Calculated properties

ScInAl₂N₄ (P2/m); optB88-vdW (remark: doubtful: it includes the strain energy of another functional's geometry); formation energy -1.29 eV per atom
LiMg2GaS4 (I-42m); PBEsol; formation energy -1.23 eV per atom
A15 Mo₃Ga; HSE06 (remark: doubtful: it includes the strain energy of another functional's geometry); formation energy -0.17 eV per atom [experiment: formation enthalpy -66.4 kJ/mol (powder, high-temperature direct synthesis calorimetry)]
CuSb₂ (Pnnm); LDA (remark: doubtful: it includes the strain energy of another functional's geometry); formation energy 0.07 eV per atom
RhNi₃ (I4/mmm); AM05; formation energy 0.03 eV per atom
KS (P6₃/mmc); RPA@r2SCAN; formation energy -1.20 eV per atom [experiment: K2S2 (P-62m): formation enthalpy -432.2 kJ/mol, or -1.12 eV/atom (298 K)]
WCrO₄ (Immm); r2SCAN; formation energy -2.34 eV per atom
Pb₆HgS₆Se (R3m); PBEsol; formation energy -0.30 eV per atom
ScAuO (P4/nmm); r2SCAN; formation energy -2.33 eV per atom
ordered Cs₀.₇₅K₀.₂₅H (Cmmm); OFR2; formation energy -0.23 eV per atom
Sn₃GeC₂Pb₂ (R3m); r2SCAN; formation energy 0.70 eV per atom
Nb₂MoAl (P4₂/mmc); r2SCAN; formation energy -0.24 eV per atom